DFT results

Ta2S5 [Pmm2] | DFT-PBEsol | computed band gap Eg 0.0 eV
Ir2NiCoAl8 [C222] | DFT-PBEsol | volumetric mass density 6.653 g/cc | mean nearest-neighbor separation 2.507 Å | unit-cell parameter a 5.192 Å | b 8.307 Å | cell length c 8.309 Å | average distance from the Co site to its 10 nearest neighbors 2.522 Å
CaHfNi4Si4 [C2/m] | PET-OMat-S (machine-learned potential) | lowest zone-centre optic mode frequency (negative when imaginary) 100.5 cm⁻¹
Pt6PbSi2 [P-6] | DFT-r2SCAN | volumetric mass density 16.53 g/cc | mean nearest-neighbor separation 2.516 Å | unit-cell parameter a 6.796 Å | cell length c 3.602 Å | average distance from the Pb site to its 3 nearest neighbors 2.699 Å
TiNbSi4 [Amm2] | DFT-r2SCAN | density of states within about 0.2 eV of the Fermi energy 0.365 states/eV per atom
double perovskite La2NiRuO6 | PBE+U | unit-cell parameter a 5.587 Å | b 5.687 Å | cell length c 9.678 Å | conventional unit cell angle β 125.2 degrees; vs expt.: a = 5.564, b = 5.596 Å (powder XRD, on the paper's own axes)
Sn4Si4C5Ge3 [P3m1] | rev-vdW-DF2 | unit-cell parameter a 3.453 Å | cell length c 26.92 Å | volumetric mass density 5.166 g/cc | mean nearest-neighbor separation 2.107 Å | shortest bond length from Ge to its first coordination sphere 2.279 Å | longest Ge–X distance (X = first-shell neighbor) 2.741 Å
Sn2PbSi [P-4m2], on the lattice of Sn2GeSi | DFT (LDA) | density of states within about 0.2 eV of the Fermi energy 0.075 states/eV per atom